ZrV in P4/nmm by HSE06 → density of states within about 0.2 eV of the Fermi level 0.667 states/eV per atom, mean Fermi velocity 3.845 10⁵ m/s
Zr2CN in P3m1, at the lattice parameters of Ti2CN by r²SCAN → resistivity from phonons at 300 K (in the basal plane) 7.823 μΩ cm, resistivity from phonons at 300 K (along c) 10.34 μΩ cm, electron-phonon coupling constant λ 0.435, electrons' mean free path at 300 K 13.70 nm
GeBi2Te4 in R-3m, [1-100] axis strained uniaxially by +1.5% by LDA → lowest optical phonon at the zone centre (negative if imaginary) 29.61 cm⁻¹
Mn5SbTe2 in I4/mmm by rVV10 → volume 18.9 Å³/atom
Y3AgZn2 in P4/mmm by PBEsol → density of states within about 0.4 eV of the Fermi level 0.868 states/eV per atom
InSbS3 in Cmc2_1, [010] axis strained uniaxially by +2.4% by PBEsol+D3(BJ) → volume 22.5 Å³/atom
RuAl7 in Pmmm by PBEsol (remark: without LO-TO splitting) → highest zone-center phonon 422 cm-1
La2CrMoO8 in C2, +1% uniaxial strain along [001] by r²SCAN → lowest optical phonon at the zone centre (negative if imaginary) 80.57 cm⁻¹
Y4BiAsO4 in Cmmm by HSE06 → density of states within about 0.4 eV of the Fermi level 0.117 states/eV per atom, shear modulus (Hill average) 35.21 GPa, Young's modulus (Hill average) 91.97 GPa, highest zone-centre vibration of the computed cell 628.9 cm⁻¹, Poisson's ratio (Hill average) 0.306, longitudinal speed of sound in a polycrystal 4.544 km/s
K3RbCdAs2 in R3m by HSE06 → calculated band gap 1.18 eV
KLa2TaS4O2 in P-1 by MACE-MPA-0 (machine-learned potential) → shear modulus (Hill average) 23.77 GPa, Young's modulus (Hill average) 61.52 GPa, Poisson's ratio (Hill average) 0.294, longitudinal speed of sound in a polycrystal 4.160 km/s, transverse speed of sound in a polycrystal 2.247 km/s, elastic Debye temperature 261.8 K
Ba3MoO6 in C2/m by r²SCAN → hole mass (harmonic mean over directions) 1.857 m_e
InBN2 in P-4m2, +3% uniaxial strain along [001], other dimensions held by DD-RSH-CAM → calculated band gap 1.54 eV
Sr2TaNO3 in Cmcm by PBEsol (remark: doubtful) → mean electronic relative permittivity 5.770, long-wavelength refractive index (mean over directions) 2.402
CdHg3O4 in Pm by rVV10 → electron effective mass 1.08 m_e
1T-PdSe2, under 20 GPa by PET-MAD-S 1.6 (machine-learned potential) → volume 16.7 Å³/atom [experiment: PdSe2 (Pbca) at ambient pressure: volume 21.20 Å³/atom (diffraction)]
Mg2BeHgZn2Te6 in C2 by HSE06 (remark: doubtful: it includes the strain energy of another functional's geometry) → formation energy -0.65 eV/atom
SrCaY2Au4Zn4 in C2/m by HSE06 → volume 22.7 Å³/atom
alpha-NaAlO2 by r2SCAN+D4 → formation energy -2.88 eV/atom [experiment: NaAlO2 (Pna21): formation enthalpy -1133 kJ/mol (298 K)]
GaAlP2 in Cm by HSE06 → volume 20.5 Å³/atom
CdGeSe2 in P4/mmm by SevenNet-0 (machine-learned potential) → elastic constant C44 24.61 GPa, Poisson's ratio (Hill average) 0.265, longitudinal speed of sound in a polycrystal 4.064 km/s, transverse speed of sound in a polycrystal 2.297 km/s, elastic Debye temperature 266.8 K
Ru3Al2Si in P4/mmm by SevenNet-0 (machine-learned potential) (remark: without LO-TO splitting) → highest zone-center phonon 330 cm-1
RbLi2SbBr6 in R-3, (0001)-plane biaxial strain: -1.6% by r²SCAN → volume 33.9 Å³/atom
BaPtSb in P-6m2 by r²SCAN → formation energy -1.09 eV/atom